When Pb₂InNbO₆ (Amm2, no. 38) is calculated with PBE, the volume per atom is 15.1 A^3/atom.
When InAlAsSb (Pmm2) is calculated with PBEsol, the bulk elastic modulus is 54 GPa.
When γ-TiCu (P4/nmm) is calculated with MACE-MPA-0 (machine-learned potential), the volume per atom is 14.4 A^3/atom. Measurements on TiCu (P4/nmm) find a volume of 14.22 Å³/atom (diffraction).
When YSc₂InN₄ (Cm, no. 8) is calculated with PET-OMAD-S (machine-learned potential), the Hill-averaged shear modulus GH is 110.4 GPa and the polycrystalline Young's modulus (Hill) is 274.6 GPa.
When NbWS2Te2 (P-6m2) is calculated with PBE+D3(BJ), the theoretical E_gap is 0.00 eV.
We ran PBEsol on Cu₂TlSe₂ (I4/mmm, no. 139) (-1.2% biaxial strain in the (100) plane) and found that its lattice parameter c is 13.96 angstrom, its crystallographic density Dx is 8.157 g/cc, its mean nearest-neighbour (NN) spacing is 2.606 angstrom, its shortest Tl nearest-neighbour distance is 3.309 angstrom, its maximum first-shell bond length around thallium is 3.309 angstrom and its strain perpendicular to the (100) plane is 1.039 %. Experiment gives unstrained Cu2TlSe2 (I4/mmm) a = 3.857, c = 14.038 Å.
We ran MACE-MPA-0 (machine-learned potential) on SrGa2O4 (Cc) and found that its bulk elastic modulus is 65 GPa.
When Li₂ZrSeO₆ (R3, no. 146) is calculated with PBEsol, the volume per atom is 9.9 A^3/atom.
We ran r2SCAN on Ag3AsO4 (P-43n) (remark: without LO-TO splitting) and found that its highest phonon wavenumber at q = 0 (without LO–TO splitting) is 781 cm⁻¹.
When MgB₂H₈ (P3̄m1, no. 164) is calculated with LDA, the enthalpy of formation is -0.16 eV/atom.
When HfPdAl (F4̄3m, no. 216) (on the lattice of HfAuAl) is calculated with optB88-vdW (remark: without LO-TO splitting), the highest phonon wavenumber at q = 0 (without LO–TO splitting) is 217 cm⁻¹.
We ran rev-vdW-DF2 on SnTe (Cmcm, no. 63) and found that its crystallographic density Dx is 6.428 g/cc, its mean nearest-neighbour (NN) spacing is 2.946 angstrom, its lattice constant a is 4.512 angstrom, its unit-cell parameter b is 12.38 angstrom, its lattice parameter c is 4.558 angstrom and its ⟨dNN⟩ (Te site, 5-fold coordination) is 3.156 angstrom. In experiments on SnTe (β, cubic, Fm-3m), the density is 6.445 g/cm³.
When Zr₂N (P4₂/mnm, no. 136) (+1.2% uniaxial strain along [001]) is calculated with optB88-vdW, the near-Fermi-level density of states (DOS, window half-width ≈ 0.2 eV) is 0.535 states/eV per atom.
We ran PBEsol on ordered In₀.₁₂₅Ga₀.₇₅Al₀.₁₂₅N (Cm, no. 8) (+3% uniaxial strain along [100]) and found that its volume per atom is 11.9 A^3/atom.
When Co₅CuSn₂ (Pmm2, no. 25) is calculated with PET-OMat-S (machine-learned potential), the lowest zone-center optical phonon frequency (negative if imaginary) is 79.92 cm⁻¹.
We ran PBEsol on stannite Cu2HgGeS4 (I-42m) (+1% biaxial strain in the (001) plane) and found that its strain energy per atom is 0.875 meV/atom and its mean in-plane stress (negative in compression) is 0.784 GPa.